First-principles data

PBE+D3(BJ) run on W3MoSe4Te4 [Pmm2], uniaxially strained by -1% along [001] finished: unit-cell edge length a = 3.393 Å, b lattice parameter = 13.39 Å, unit-cell parameter c = 5.796 Å, ρ = 9.289 g cm⁻³, average nearest-neighbor distance ⟨dNN⟩ = 2.589 Å, shortest W nearest-neighbour distance = 2.524 Å
PBE run on RbLiBi2O4 [C2] finished: volume = 20.9 Å^3/atom
PBE run on Co3Pd5Ni2 [P3m1], at 2.5 GPa finished: net magnetic moment μ = 0.84 μB per atom
PBEsol run on BaW6O18 [P6mm], under biaxial strain of +3% in the (0001) plane finished: volume = 15.4 Å^3/atom
PBE run on LaLuO3 [P3m1], under biaxial strain of -0.8% in the (0001) plane (remark: doubtful) finished: average nearest-neighbor distance ⟨dNN⟩ = 2.278 Å, shortest Lu nearest-neighbour distance = 2.155 Å
PET-OMat-S+D3(BJ) (machine-learned potential) run on ZrSiC2 [P63mc] finished: Hill-averaged shear modulus GH = 48.00 GPa, isotropic Young's modulus in the Voigt–Reuss–Hill (VRH) scheme = 130.9 GPa, elastic stiffness constant C11 = 255.9 GPa, elastic stiffness constant C12 = 104.2 GPa, elastic stiffness constant C13 = 95.91 GPa, elastic stiffness constant C33 = 339.9 GPa
PBE run on Li2SrTa2S7 [I4/mmm] (remark: doubtful) finished: density of states within about 0.4 eV of the Fermi energy = 0.155 states/eV per atom
PET-OMat-S (machine-learned potential) run on AgInB2C2 [P-3m1] finished: volume = 11.4 Å^3/atom
WC run on TiZrCu [I4mm], keeping the HfZrCu lattice finished: density of states within about 0.2 eV of the Fermi energy = 0.671 states/eV per atom, avg. Fermi velocity vF = 3.123 10⁵ m/s
HSE06@PBE run on SiGe [I-4m2] finished: computed bandgap energy = 1.02 eV [measured: Si0.5Ge0.5 (alloy, amorphous): optical gap = 1.43 eV (film, hydrogenated a-Si,Ge:H, about 50 at.% Ge, magnetron sputtered, Tauc plot)]
r2SCAN run on CuMg [Pm-3m], shear strain of +1.5% between the [001] and [110] directions finished: computed bandgap energy = 0.00 eV
PBEsol run on ZnFeTe2 [Pmmm] finished: net magnetic moment μ = 0.00 μB per atom
rVV10 run on h-BN [P63/mmc], +2% biaxial strain in the (0001) plane, other dimensions held finished: elastic strain energy = 22.46 meV atom⁻¹, average in-plane stress (σxx + σyy)/2 (tensile > 0) = 18.79 GPa
PBE run on Hf2TiS3Se3, 2D sheet, in-plane εxx = εyy = +3% (remark: doubtful) finished: E_vac − E_VBM = 5.91 eV
PBEsol+D3(BJ) run on AlSb finished: Hill-averaged Poisson ratio = 0.283, empirical-model Hv = 4.446 GPa, longitudinal wave speed cL in a polycrystal = 4.759 km s⁻¹, transverse acoustic velocity vT in polycrystalline form = 2.619 km s⁻¹, θD from elastic constants = 283.6 K [measured: Poisson's ratio = 0.33 (zincblende), Knoop hardness = 4 GPa, longitudinal speed of sound = 4.85 km/s (298 K), transverse speed of sound = 2.84 km/s, Debye temperature = 292 K (zincblende, 300 K)]
PBEsol run on rutile TiO2 finished: total energy with respect to the P42/nmc structure = -95.94 meV atom⁻¹
PBE run on Hg3Zn3STe5 [P3m1] (remark: doubtful: it includes the strain energy of another functional's geometry) finished: ΔHf = -0.29 eV per atom
MACE-MPA-0 (machine-learned potential) run on CaMgNb2P4 [P4/mmm], keeping the CaMgTi2P4 lattice finished: Hill-averaged shear modulus GH = 54.02 GPa, isotropic Young's modulus in the Voigt–Reuss–Hill (VRH) scheme = 136.3 GPa, elastic stiffness constant C11 = 221.9 GPa, elastic stiffness constant C12 = 29.53 GPa, elastic stiffness constant C13 = 27.84 GPa, elastic stiffness constant C33 = 242.2 GPa
GW (G₀W₀@PBE) run on ScTaO4 [Cmmm], under biaxial strain of -3.6% in the (001) plane finished: computed bandgap energy = 4.11 eV
SevenNet-l3i5 (machine-learned potential) run on TiTaW [Imma] (remark: without LO-TO splitting) finished: top zone-centre optical mode = 299 1/cm
LDA run on heazlewoodite (Ni3S2), under biaxial strain of +3.6% in the (11-20) plane finished: computed bandgap energy = 0.00 eV [measured: unstrained Ni3S2 (R32): band gap = 0 eV (a metal, no gap)]
PBE run on SrLaFe2O6 [P4/mmm], AFM, alternating (001) planes finished: net magnetic moment μ = 0.00 μB per atom
MACE-MPA-0+D3(BJ) (machine-learned potential) run on Zn2SnGeO6 [R3], uniaxially strained by +1.5% along [0001] finished: elastic strain energy = 1.576 meV atom⁻¹, stress along the uniaxial loading direction (positive for tension) = 3.197 GPa
r2SCAN run on InAlO3 [R-3c] finished: ρ = 6.357 g cm⁻³, average nearest-neighbor distance ⟨dNN⟩ = 1.940 Å, unit-cell edge length a = 5.172 Å, unit-cell parameter c = 12.84 Å, mean distance between the indium site and the 3 closest atoms = 2.066 Å
MACE-MPA-0+D3(BJ) (machine-learned potential) run on Ag5F3I2 [Immm], at 3 GPa finished: volume = 18.4 Å^3/atom
rVV10 run on Ge5C7 [P3m1], under biaxial strain of -1% in the (0001) plane finished: out-of-plane strain normal to (0001) = 0.084 %
GFN1-xTB (tight binding) run on wurtzite GaAs, uniaxially strained by -0.75% along [11-20] finished: elastic strain energy = 0.345 meV atom⁻¹, stress along the uniaxial loading direction (positive for tension) = -0.628 GPa
PBEsol run on ordered InSe0.25S0.75 [Pm], shear strain of +2.4% between the [001] and [010] directions (remark: doubtful: the k-points may have missed a band edge, or a crossing of bands) finished: electron effective mass m* = 0.31 m₀
SCAN run on Ge2Sb2STe4 [Cm] (remark: doubtful: the gap is so narrow that the bands may be crossed or inverted) finished: computed direct band gap = 0.390 eV
PBEsol run on ordered Ge0.5Si0.5O2 [P2], keeping the SnSiO4 lattice finished: lowest zone-center optical phonon frequency (negative if imaginary) = 54.37 1/cm, relative permittivity εr (electronic contribution, averaged over directions) = 2.780, mean long-wavelength refractive index = 1.667
PBE run on HgCd3S3Se [P3m1] finished: elastic stiffness constant C44 = 13.79 GPa, Hill-averaged Poisson ratio = 0.357, longitudinal wave speed cL in a polycrystal = 3.630 km s⁻¹, transverse acoustic velocity vT in polycrystalline form = 1.710 km s⁻¹, θD from elastic constants = 190.5 K
PBE+U run on KNiBO3 [P212121] finished: volume = 13.6 Å^3/atom